Simulation summary

orthorhombic RbFeO2 | r2SCAN+U | highest spin moment in any atom-centred sphere: 3.67 μB | total energy of the lowest non-AM ordering minus that of the lowest AM ordering: -72 meV per magnetic atom [experiment: ordered moment 3.925 μB (for Fe, neutron powder diffraction)]
Zr3Tc2Cu in P4/mmm, no. 123 | DFT (r2SCAN) | nearest-neighbour bond length d(Zr–Tc): 2.78 angstrom | nearest-neighbour bond length d(Zr–Cu): 2.86 angstrom
SrPtSb2 in Cmcm, no. 63 | r2SCAN+rVV10 | optical absorption per unit volume of a small spherical particle in water between 400 and 700 nm: 19 μm²/μm³ | optical absorption per unit volume of a small spherical particle in water between 700 and 1350 nm: 7.6 μm²/μm³
AmP in Fm-3m | DFT (r2SCAN) | americium 6d occupation number per atom: 2.0 | americium 5f occupation number per atom: 6.4 | E_F-referenced center of mass of the occupied Am 5f partial DOS: -0.47 eV | phosphorus 3p occupation number per atom: 3.5 | E_F-referenced center of mass of the occupied P 3p partial DOS: -1.68 eV
Mn3RhPd12 in P4/mmm | r2SCAN + spin-orbit coupling | MAE per unit volume: 0.31 MJ/m³ | E_MAE: 0.12 meV per magnetic atom | spin contribution to the magnetization: 0.86 T
Y2Ga8Al in P4/mmm, no. 123 | DFT (r2SCAN) | interband contribution to ε_2 at 3 eV: 13 | interband contribution to ε_2 at 5 eV: 7.4
Bi2MnPtO8 in Cmmm, no. 65 | DFT (r2SCAN) | magnetization M: 0.00 μB/atom
Ba3V2Se3S4 in P63 | r2SCAN+rVV10 shifted to the HSE06 gap | static refractive index n(0): 2.58 | electronic contribution to the dielectric constant: 6.65 | real part of the complex refractive index at 589 nm: 2.43 | optical anisotropy Δn in the long-wavelength limit: 0.348 | birefringence (λ = 589 nm): 1.508 | direct optical absorption onset E_onset at 1 μm⁻¹: 1.75 eV
Ta4ZnGeC2 in P-6m2, no. 187 | DFT (r2SCAN) | elastic tensor component C11: 303 GPa | elastic tensor component C12: 131 GPa | elastic tensor component C13: 168 GPa | elastic tensor component C33: 273 GPa | elastic tensor component C44: 147 GPa
Cs3BaPb2F9 in P-3m1, no. 164 | r2SCAN shifted to the HSE06 gap | ordinary refractive index at 589 nm: 1.62 | refractive index for 589 nm light polarised parallel to the c-axis: 1.63
MgScInTe3 in Cmcm, no. 63 | r2SCAN+rVV10 | E_above_hull: 79 meV/atom | E_coh: 3.64 eV atom⁻¹ | ρ_calc: 5.22 g/cm³ | DFT+SOC formation energy: -0.928 eV atom⁻¹
Sc4CoPt3 in I4/mmm, no. 139 | DFT (r2SCAN) | interband contribution to ε_2 at 3 eV: 7.5 | interband contribution to ε_2 at 5 eV: 13
VZn2 in I4/mmm | DFT (r2SCAN) | D(E_F): 0.31 per eV per atom
CaMg3Ga2 in C2/m, no. 12 | DFT (r2SCAN) | formation energy per atom: -0.28 eV atom⁻¹
Ca2RhAu in P4/mmm, no. 123 | DFT (r2SCAN) | free-carrier plasma frequency: 4.20 eV | Fermi velocity v_F (rms): 7.55 ×10⁵ m/s | bulk resistivity × electron mean free path: 22.5 ×10⁻¹⁶ Ω m² | smallest intraband plasma frequency: 3.98 eV | max. plasma freq.: 4.61 eV | ρ × λ (best axis): 21.4 ×10⁻¹⁶ Ω m²
MnSn4Se5 in I4, no. 79 | r2SCAN+rVV10 | ratio of bulk modulus to shear modulus: 1.78 | longitudinal sound velocity v_L: 3.36 km/s | transverse acoustic velocity: 1.91 km/s | Debye-averaged speed of sound: 2.12 km/s | θ_D: 213 K | κ_ph,min: 0.46 W/(m·K)